Calculated properties

| compound | space group | case | method | result | measured |
|---|---|---|---|---|---|
| zinc telluride (ZnTe) | - | (110) surface, 8.7 Å thick layer | DFT-LDA | E_vac − E_VBM 5.35 eV | ionisation energy = 5.76 eV ((110) face) |
| orthorhombic Ga2AlSb3(100) surface | Imm2, No. 44 | 6.5 Å thick layer | GGA-PBEsol | surface formation energy 0.61 J m⁻² | - |
| BN | F-43m | (110) surface, 9.0 Å film | WC | electron affinity (EA) 4.56 eV | BN (cubic, F-43m): electron affinity = -0.3 eV |
| MgZn5O6 | P3m1 | - | MACE-MPA-0 (machine-learned potential) | average volume per atom 12.4 Å^3/atom | - |